Computed values

Formula  Space group  Method  Formation energy [eV per atom]  experimental value
K$_{4}$AgMg$_{3}$F$_{12}$  Im-3m  DFT-r2SCAN  -3.16  -
Ca2PtSn2  C2/m  DFT-r2SCAN  -0.89  -
Mg$_{2}$Rh$_{5}$ZnSi$_{2}$  P4/mbm  DFT-r2SCAN  -0.73  -
Ca$_{6}$AuIn$_{2}$  P4$_{2}$/mnm  DFT-r2SCAN  -0.53  -
CaGaB$_{3}$O$_{7}$  Cmme  DFT-r2SCAN  -2.69  -
CaMg3GeN4  Cm  DFT-r2SCAN  -0.85  -
NiPt  P4/nmm  DFT-r2SCAN  -0.06  NiPt (P4/mmm): formation enthalpy -19 kJ/mol (298 K, calorimetry)
Ta$_{2}$Pd$_{3}$Se$_{8}$  Pbam  DFT-r2SCAN  -0.71  -
BaPdAg  P-6m2  DFT-r2SCAN  -0.41  -
Mn3NiP2  Pmc21  DFT-r2SCAN  -0.61  -
Fr$_{3}$SiSe$_{3}$  C2/m  r2SCAN+rVV10  -1.20  -
Ti$_{2}$VPd$_{8}$  C2/m  DFT-r2SCAN  -0.48  -
NbRhPt$_{4}$  C2/m  DFT-r2SCAN  -0.49  -
CoMn$_{5}$(PO$_{4}$)$_{6}$  P1  r2SCAN+U  -2.22  -
Y$_{4}$GeAsTe$_{2}$  P2/m  r2SCAN+rVV10  -1.62  -
Ba7Pt3  P63mc  DFT-r2SCAN  -0.60  -
LiSrRu$_{2}$O$_{8}$  C2/m  DFT-r2SCAN  -1.45  -
low-temperature phase MnBi  -  DFT-r2SCAN  -0.04  formation enthalpy -4.7 kcal/mol (298 K)
Ni5Ir3  Cmmm  DFT-r2SCAN  0.05  -
Rb$_{3}$Tb$_{3}$ZrS$_{8}$  R-3m  r2SCAN+rVV10  -2.11  -
Ti$_{2}$FeNiIr$_{2}$Al$_{2}$  P-4m2  DFT-r2SCAN  -0.83  -
CaEu2IrO6  P21/c  DFT-r2SCAN  -2.52  -
CeHf$_{7}$O$_{16}$  P-1  DFT-r2SCAN  -3.76  -
LiBiHgF$_{6}$  P-31c  DFT-r2SCAN  -2.34  -